Calculated properties

According to PBEsol, a (110) film of Al₂Ca₄N (film thickness ~8 Å, plane indexed on the ordered lattice) has an electron work function of 2.79 eV. According to PBEsol, the (10-10) surface of Ga₃PdLa₃Ge₂ (space group P-62m, hexagonal) (film thickness 18.8 Å) has a surface energy per unit area of 0.98 J/m². At the HSE06 level, FePd3Pt (space group Cm) shows an atomic volume of 14.7 Å³/atom. According to PBEsol, the (10-11) surface of hcp nickel (space group P6₃/mmc, hexagonal) (film thickness 9.4 Å) has a mean NN distance of 2.417 Å, a distance between the top and bottom atomic planes of the slab of 7.692 Å and a minimum distance between any two atoms of 2.398 Å. At the HSE06 level, a N_O center in CdKCO₃F (space group P-6c2, hexagonal) (1 out of 18) shows a calculated width of the largest electronic gap close to E_F of 2.954 eV, a calculated HOMO-LUMO gap of 2.954 eV, a total magnetic moment per cell of 1 μ_B and a largest local spin magnetic moment μ_spin of 0.411 μ_B. In experiments on undoped CdKCO3F (P-6m2), the optical gap is 5.11 eV (powder, diffuse reflectance). According to SevenNet-l3i5 (machine-learned potential), the (0 1 0) surface of V₂NiSe₄ (space group C2/m, monoclinic) (film thickness 5.0 Å) has a surface energy per unit area of 0.43 J/m². At the HSE06 level, WTa₂ (space group Cmcm, orthorhombic) (remark: doubtful: it includes the strain energy of another functional's geometry) shows an E_f of -0.08 eV/atom. At the r2SCAN+rVV10 level, a neutral Cr vacancy (site 1 of 2) in MnCr2GeSe6 (space group R3) (30-atom cell, from the pure elements) (remark: doubtful: it includes the strain energy of another functional's geometry) shows a ΔE_f of 2.82 eV. At the r2SCAN level, a neutral V_H center (site 2 of 5) in InNH₅OF₄ (space group P-1, triclinic) (24 atoms/cell) shows a total magnetic moment per cell of 1 μ_B. At the HSE06 level, a neutral V_Sb center (site 5 of 6) in a sheet of Sb₆S₄Te₅ (30 atoms per supercell, pure elements as reference) (remark: doubtful: it includes the strain energy of another functional's geometry) shows a ΔE_f of 1.26 eV. At the r2SCAN level, an In_Zn center (site 3 of 4) in ordered Cd₀.₅Zn₀.₅Te (space group Cm, monoclinic) (1 out of 12) shows a unit cell dimension a of 7.799 Å, a lattice parameter b of 4.502 Å, a c lattice constant of 29.59 Å, a mean distance between the dopant and its 4 nearest neighbours of 2.925 Å and a ΔV_atom/V_atom of 1.608 %. According to rev-vdW-DF2, a sheet of RhNb₂S₆ has an electron work function of 6.18 eV. According to MS2, bcc elemental iron (space group Im-3m, cubic) has a N(E) within ~0.4 eV of E_F of 0.832 states/eV per atom, a degree of spin polarisation around E_F of 35.13 % and a largest local spin magnetic moment μ_spin of 1.990 μ_B. As measured, Fe (Im-3m) has an ordered moment of 2.2 μB (for Fe, polarized neutron diffraction). According to PBEsol, the (1 1 0) surface of La₆CN₂ (space group P-1, triclinic) (film thickness 6.2 Å) has a surface energy per unit area of 0.85 J/m². At the r2SCAN level, Zr₂Te (space group C2/m, monoclinic) shows an atomic volume of 25.2 Å³/atom. According to r2SCAN+SOC, Cu₄AgTi (space group F-43m, cubic) has a N(E) within ~0.4 eV of E_F of 0.576 states/eV per atom.